TiIrRhGa (I-4m2), Cr substituting for Ti, 1 in 8 by DFT (r2SCAN) → near-Fermi-level density of states (DOS, window half-width ≈ 0.4 eV) 0.287 states/eV per atom, spin polarization around the Fermi energy 8.59 %, net μ_spin per cell 2.704 Bohr magnetons, largest single-site spin moment (m_max) 2.877 Bohr magnetons
tetragonal Al2BaSi2 (I4/mmm), (101) face, 16.0 Å thick film by hybrid DFT (HSE06) (remark: doubtful: it includes the strain energy of another functional's geometry) → surface energy γ 0.72 J m-2
TaNb2 (I4/mmm), (001) surface, 4.9 Å film by HISS+SOC → near-Fermi-level density of states (DOS, window half-width ≈ 0.2 eV) 0.643 states/eV per atom
monoclinic NbSeSnTe3 (Pm) by r²SCAN+D3(BJ) → unit cell dimension a 6.480 Å, b-axis length 3.750 Å, unit-cell parameter c 7.237 Å, volumetric mass density 6.361 g/cm3, average distance from each atom to its closest neighbor 2.721 Å, average Te nearest-neighbor distance 2.826 Å
hexagonal PPtY (P-6m2), scandium on the yttrium site (Sc_{Y}), sublattice concentration 1/12 by DFT (r2SCAN) → near-Fermi-level density of states (DOS, window half-width ≈ 0.4 eV) 0.355 states/eV per atom
monoclinic AgAuTe (C2/m), calcium on the silver site (Ca_{Ag}), sublattice concentration 1/8 by DFT-PBEsol → near-Fermi-level density of states (DOS, window half-width ≈ 0.4 eV) 0.123 states/eV per atom
tetragonal BaGa3Mg (I-4m2), neutral barium antisite on the magnesium site (Ba_{Mg}), 25-atom simulation cell, with respect to the elemental phases by hybrid DFT (HSE06) (remark: doubtful: it includes the strain energy of another functional's geometry) → formation enthalpy 1.88 eV
anatase hafnium oxide (I41/amd) by PET-MAD-S 1.6 (machine-learned potential) → cell volume per atom 14.0 A^3/atom; vs experiment: HfO2 (P21/c): volume = 11.53 Å³/atom (diffraction)
trigonal Ni6Sc2Si (P-3m1) by DFT (r2SCAN) → theoretical energy band gap 0.00 eV
delafossite copper aluminum oxide (R-3m), mercury on the aluminum site (Hg_{Al}), sublattice concentration 1/7 by DFT-PBEsol → substitutional energy 8.65 eV
orthorhombic FrNa2P (Pmmn), neutral sodium interstitial (Na_{i}), 32-atom supercell by DFT (r2SCAN) → maximum host-atom displacement 0.840 Å
In2S3 (R-3c), Pd substituting for In, 25% Pd by DFT (r2SCAN) → theoretical max. energy gap near EF 0.781 eV, theoretical gap between the highest occupied and lowest unoccupied levels 0.000 eV; vs experiment: undoped In2S3 (beta, tetragonal, I41/amd): band gap = 2.0 eV (single crystal, optical absorption)
rhombohedral BrRhTe (R3m) by HLE17 → directionally averaged hole effective mass (harmonic mean) 1.571 m_0
rhombohedral HfPt2S6 (R-3), 2D sheet, 3L by r²SCAN+D3(BJ) → electron band mass 0.90 m_0
LiFeHf2O6 (R3) by MACE-MPA-0 (machine-learned potential) → isotropic shear modulus μ (Hill approximation) 54.75 GPa, modulus of elasticity (Hill average) 143.3 GPa, elastic stiffness coefficient c11 231.3 GPa, elastic stiffness coefficient c12 100.9 GPa, elastic stiffness coefficient c13 68.43 GPa, elastic stiffness coefficient c33 196.1 GPa
monoclinic Al2As4In5Sb3 (Cm), neutral missing antimony atom (v_{Sb}) (next to 1 Al and 3 In), 28-atom simulation cell, with respect to the elemental phases by DFT (LDA) (remark: doubtful: it includes the strain energy of another functional's geometry) → formation enthalpy 2.70 eV